Calculated properties

Crystal & Symmetry & System & experiment & Method & Remark & Result \\
\hline
HgMgTe₂ & I-42d & temperature: 300 & - & Boltzmann equation in PBEsol & - & mean lattice thermal conductivity at 300 K by the Boltzmann equation in PBEsol 0.95 W/(m K); lattice thermal conductivity in its worst direction at 300 K by the Boltzmann equation in PBEsol 0.94 W/(m K); ratio of the best direction's lattice thermal conductivity to the worst's at 300 K by the Boltzmann equation in PBEsol 1.01; mean width of the phonons, as a share of their frequency, at 300 K by the Boltzmann equation in PBEsol 3.98 %; share of the lattice thermal conductivity that is tunnelling between modes at 300 K by the Boltzmann equation in PBEsol 8.32 % \\
Al₂MgTe₄ & I-4 & temperature: 300 & - & Boltzmann equation in PBEsol & - & mean lattice thermal conductivity at 300 K by the Boltzmann equation in PBEsol 3.34 W/(m K); lattice thermal conductivity in its worst direction at 300 K by the Boltzmann equation in PBEsol 3.04 W/(m K); ratio of the best direction's lattice thermal conductivity to the worst's at 300 K by the Boltzmann equation in PBEsol 1.30; mean width of the phonons, as a share of their frequency, at 300 K by the Boltzmann equation in PBEsol 0.92 %; share of the lattice thermal conductivity that is tunnelling between modes at 300 K by the Boltzmann equation in PBEsol 1.35 % \\
BaSe3 & P-421m & temperature: 300 & thermal conductivity 1.07 W/(m K) (polycrystal, 295 K, total thermal conductivity of a semiconductor) & Boltzmann equation in PBEsol & - & mean lattice thermal conductivity at 300 K by the Boltzmann equation in PBEsol 1.12 W/(m K); lattice thermal conductivity in its worst direction at 300 K by the Boltzmann equation in PBEsol 1.12 W/(m K); ratio of the best direction's lattice thermal conductivity to the worst's at 300 K by the Boltzmann equation in PBEsol 1.01; mean width of the phonons, as a share of their frequency, at 300 K by the Boltzmann equation in PBEsol 3.26 %; share of the lattice thermal conductivity that is tunnelling between modes at 300 K by the Boltzmann equation in PBEsol 8.83 % \\
AgIn₃P₂Te₂ & P-4m2 & temperature: 300 & - & Boltzmann equation in PBEsol & without scattering by electrons & mean lattice thermal conductivity at 300 K by the Boltzmann equation in PBEsol 2.79 W/(m K); lattice thermal conductivity in its worst direction at 300 K by the Boltzmann equation in PBEsol 1.63 W/(m K); ratio of the best direction's lattice thermal conductivity to the worst's at 300 K by the Boltzmann equation in PBEsol 2.06 \\
MgS₂Zn & Pna2₁ & temperature: 300 & - & Boltzmann equation in PBEsol & - & mean lattice thermal conductivity at 300 K by the Boltzmann equation in PBEsol 11.44 W/(m K); lattice thermal conductivity in its worst direction at 300 K by the Boltzmann equation in PBEsol 10.99 W/(m K); ratio of the best direction's lattice thermal conductivity to the worst's at 300 K by the Boltzmann equation in PBEsol 1.10; mean width of the phonons, as a share of their frequency, at 300 K by the Boltzmann equation in PBEsol 1.32 %; share of the lattice thermal conductivity that is tunnelling between modes at 300 K by the Boltzmann equation in PBEsol 1.73 % \\
In2Te2Se & Cc & temperature: 300 & - & Boltzmann equation in PBEsol & - & mean lattice thermal conductivity at 300 K by the Boltzmann equation in PBEsol 1.19 W/(m K); lattice thermal conductivity in its worst direction at 300 K by the Boltzmann equation in PBEsol 0.85 W/(m K); ratio of the best direction's lattice thermal conductivity to the worst's at 300 K by the Boltzmann equation in PBEsol 1.77; mean width of the phonons, as a share of their frequency, at 300 K by the Boltzmann equation in PBEsol 2.51 %; share of the lattice thermal conductivity that is tunnelling between modes at 300 K by the Boltzmann equation in PBEsol 6.53 % \\
Mg3NiO4 & Pm-3m & temperature: 300 & - & Boltzmann equation in PBEsol & without scattering by spins & mean lattice thermal conductivity at 300 K by the Boltzmann equation in PBEsol 33.49 W/(m K); lattice thermal conductivity in its worst direction at 300 K by the Boltzmann equation in PBEsol 33.49 W/(m K); ratio of the best direction's lattice thermal conductivity to the worst's at 300 K by the Boltzmann equation in PBEsol 1.00 \\
MgGeP2 & I-42d & temperature: 300 & - & Boltzmann equation in PBEsol & - & mean lattice thermal conductivity at 300 K by the Boltzmann equation in PBEsol 16.35 W/(m K); lattice thermal conductivity in its worst direction at 300 K by the Boltzmann equation in PBEsol 15.72 W/(m K); ratio of the best direction's lattice thermal conductivity to the worst's at 300 K by the Boltzmann equation in PBEsol 1.12; mean width of the phonons, as a share of their frequency, at 300 K by the Boltzmann equation in PBEsol 0.94 %; share of the lattice thermal conductivity that is tunnelling between modes at 300 K by the Boltzmann equation in PBEsol 1.28 % \\
Mg3NF3 & Pm-3m & temperature: 300, grain: 20 & - & Boltzmann equation in PBEsol & - & mean lattice thermal conductivity at 300 K by the Boltzmann equation in PBEsol 16.74 W/(m K); lattice thermal conductivity in its worst direction at 300 K by the Boltzmann equation in PBEsol 16.74 W/(m K); ratio of the best direction's lattice thermal conductivity to the worst's at 300 K by the Boltzmann equation in PBEsol 1.00; mean width of the phonons, as a share of their frequency, at 300 K by the Boltzmann equation in PBEsol 1.91 %; share of the lattice thermal conductivity that is tunnelling between modes at 300 K by the Boltzmann equation in PBEsol 3.63 %; mean lattice thermal conductivity in grains of 20 nm at 300 K by the Boltzmann equation in PBEsol 7.00 W/(m K) \\
Cu₃Se₂TaTe₂ & Cmm2 & temperature: 300 & - & Boltzmann equation in PBEsol & - & mean lattice thermal conductivity at 300 K by the Boltzmann equation in PBEsol 4.66 W/(m K); lattice thermal conductivity in its worst direction at 300 K by the Boltzmann equation in PBEsol 4.39 W/(m K); ratio of the best direction's lattice thermal conductivity to the worst's at 300 K by the Boltzmann equation in PBEsol 1.11; mean width of the phonons, as a share of their frequency, at 300 K by the Boltzmann equation in PBEsol 1.34 %; share of the lattice thermal conductivity that is tunnelling between modes at 300 K by the Boltzmann equation in PBEsol 1.18 % \\
chalcopyrite As₂CdSi & - & temperature: 300 & - & Boltzmann equation in PBEsol & - & mean lattice thermal conductivity at 300 K by the Boltzmann equation in PBEsol 6.42 W/(m K); lattice thermal conductivity in its worst direction at 300 K by the Boltzmann equation in PBEsol 5.89 W/(m K); ratio of the best direction's lattice thermal conductivity to the worst's at 300 K by the Boltzmann equation in PBEsol 1.14; mean width of the phonons, as a share of their frequency, at 300 K by the Boltzmann equation in PBEsol 1.16 %; share of the lattice thermal conductivity that is tunnelling between modes at 300 K by the Boltzmann equation in PBEsol 1.73 % \\
chalcopyrite AgGaS₂ & - & temperature: 300 & thermal conductivity 0.015 W/(cm K) (chalcopyrite) & Boltzmann equation in PBEsol & - & mean lattice thermal conductivity at 300 K by the Boltzmann equation in PBEsol 1.38 W/(m K); lattice thermal conductivity in its worst direction at 300 K by the Boltzmann equation in PBEsol 1.26 W/(m K); ratio of the best direction's lattice thermal conductivity to the worst's at 300 K by the Boltzmann equation in PBEsol 1.14; mean width of the phonons, as a share of their frequency, at 300 K by the Boltzmann equation in PBEsol 2.65 %; share of the lattice thermal conductivity that is tunnelling between modes at 300 K by the Boltzmann equation in PBEsol 8.15 % \\
Ca₂SSe₂Zn & Cmc2₁ & temperature: 300 & - & Boltzmann equation in PBEsol & - & mean lattice thermal conductivity at 300 K by the Boltzmann equation in PBEsol 2.19 W/(m K); lattice thermal conductivity in its worst direction at 300 K by the Boltzmann equation in PBEsol 1.73 W/(m K); ratio of the best direction's lattice thermal conductivity to the worst's at 300 K by the Boltzmann equation in PBEsol 1.52; mean width of the phonons, as a share of their frequency, at 300 K by the Boltzmann equation in PBEsol 3.11 %; share of the lattice thermal conductivity that is tunnelling between modes at 300 K by the Boltzmann equation in PBEsol 10.03 % \\
schafarzikite-type MgO₄Sb₂ & - & temperature: 300 & - & Boltzmann equation in PBEsol & - & mean lattice thermal conductivity at 300 K by the Boltzmann equation in PBEsol 2.23 W/(m K); lattice thermal conductivity in its worst direction at 300 K by the Boltzmann equation in PBEsol 1.82 W/(m K); ratio of the best direction's lattice thermal conductivity to the worst's at 300 K by the Boltzmann equation in PBEsol 1.69; mean width of the phonons, as a share of their frequency, at 300 K by the Boltzmann equation in PBEsol 2.96 %; share of the lattice thermal conductivity that is tunnelling between modes at 300 K by the Boltzmann equation in PBEsol 15.48 % \\
Ba2CrNbO6 & P63/mmc & temperature: 300 & - & Boltzmann equation in PBEsol & without scattering by spins & mean lattice thermal conductivity at 300 K by the Boltzmann equation in PBEsol 5.09 W/(m K); lattice thermal conductivity in its worst direction at 300 K by the Boltzmann equation in PBEsol 4.75 W/(m K); ratio of the best direction's lattice thermal conductivity to the worst's at 300 K by the Boltzmann equation in PBEsol 1.11 \\
Ag₂MgSiTe₄ & I-4 & temperature: 300 & - & Boltzmann equation in PBEsol & - & mean lattice thermal conductivity at 300 K by the Boltzmann equation in PBEsol 1.03 W/(m K); lattice thermal conductivity in its worst direction at 300 K by the Boltzmann equation in PBEsol 0.98 W/(m K); ratio of the best direction's lattice thermal conductivity to the worst's at 300 K by the Boltzmann equation in PBEsol 1.07; mean width of the phonons, as a share of their frequency, at 300 K by the Boltzmann equation in PBEsol 3.48 %; share of the lattice thermal conductivity that is tunnelling between modes at 300 K by the Boltzmann equation in PBEsol 7.98 % \\